the RPA on the volume (on r²SCAN's orbitals) run on Sr2NO6H3 (P-62m) finished: volume in the random-phase approximation = 11.07 Å3/atom; vs lab value: volume = 11.20 Å³/atom (293 K, diffraction)
the RPA on the volume (on r²SCAN's orbitals) run on NiTa3B3 (Cmcm) finished: volume in the random-phase approximation = 11.04 Å3/atom
the RPA on the volume (on r²SCAN's orbitals) run on GaZrNbO6 (P42nm) finished: volume in the random-phase approximation = 11.52 Å3/atom
the RPA on the volume (on PBEsol's orbitals) run on CeNa6O5 (I4mm) finished: volume in the random-phase approximation = 14.60 Å3/atom
the RPA on the volume (on r²SCAN's orbitals) run on In2AgAsSe2 (Cm) finished: volume in the random-phase approximation = 27.96 Å3/atom
the RPA on the volume (on r²SCAN's orbitals) run on L12 Ni3Mn finished: volume in the random-phase approximation = 11.51 Å3/atom; vs lab value: volume = 11.60 Å³/atom (diffraction)
the RPA on the volume (on PBEsol's orbitals) run on alpha-sodium metaaluminate finished: volume in the random-phase approximation = 9.52 Å3/atom
the RPA on the volume (on r²SCAN's orbitals) run on InMg2PN4 (Pmn2_1) finished: volume in the random-phase approximation = 11.90 Å3/atom
the RPA on the volume (on r²SCAN's orbitals) run on Cs2GeSe3 (C2/m) finished: volume in the random-phase approximation = 37.07 Å3/atom
the RPA on the volume (on r²SCAN's orbitals) run on VCo5 (Cmmm) finished: volume in the random-phase approximation = 10.87 Å3/atom
the RPA on the volume (on PBEsol's orbitals) run on CuNaO (I4/mmm) finished: volume in the random-phase approximation = 15.35 Å3/atom; vs lab value: volume = 15.27 Å³/atom (diffraction)
the RPA on the volume (on r²SCAN's orbitals) run on PbCu2Th2 (Cmmm) finished: volume in the random-phase approximation = 23.24 Å3/atom
the RPA on the volume (on r²SCAN's orbitals) run on Ni2Th4C5 (Pmmm) finished: volume in the random-phase approximation = 15.86 Å3/atom
the RPA on the volume (on r²SCAN's orbitals) run on Ni3B (trinickel boride) (Pnma) finished: volume in the random-phase approximation = 9.45 Å3/atom; vs lab value: volume = 9.48 Å³/atom (293 K, diffraction)
the RPA on the volume (on r²SCAN's orbitals) run on B2 CdSc (Pm-3m) finished: volume in the random-phase approximation = 21.47 Å3/atom
the RPA on the volume (on r²SCAN's orbitals) run on Ag4SrSb2 (R-3m) finished: volume in the random-phase approximation = 22.84 Å3/atom; vs lab value: volume = 23.19 Å³/atom (295 K, diffraction)
the RPA on the volume (on r²SCAN's orbitals) run on Ta3BeB3 (Cmcm) finished: volume in the random-phase approximation = 10.74 Å3/atom
the RPA on the volume (on r²SCAN's orbitals) run on MgHfO3 (magnesium hafnate) (R3c) finished: volume in the random-phase approximation = 11.31 Å3/atom
the RPA on the volume (on r²SCAN's orbitals) run on GaCu2BS4 (I-4) finished: volume in the random-phase approximation = 16.20 Å3/atom
the RPA on the volume (on r²SCAN's orbitals) run on Li2SbS3 (P-1) finished: volume in the random-phase approximation = 20.92 Å3/atom
the RPA on the volume (on r²SCAN's orbitals) run on Th2Cu2Sn (P4/mbm) finished: volume in the random-phase approximation = 22.60 Å3/atom
the RPA on the volume (on PBEsol's orbitals) run on Zn2Na2Si2O7 (C222_1) finished: volume in the random-phase approximation = 12.44 Å3/atom
the RPA on the volume (on r²SCAN's orbitals) run on Al2K2Sb2O7 (P-3m1) finished: volume in the random-phase approximation = 17.14 Å3/atom; vs lab value: volume = 17.00 Å³/atom (293 K, diffraction)
the RPA on the volume (on r²SCAN's orbitals) run on wolframite-type ScTaO4 (P2/c) finished: volume in the random-phase approximation = 11.59 Å3/atom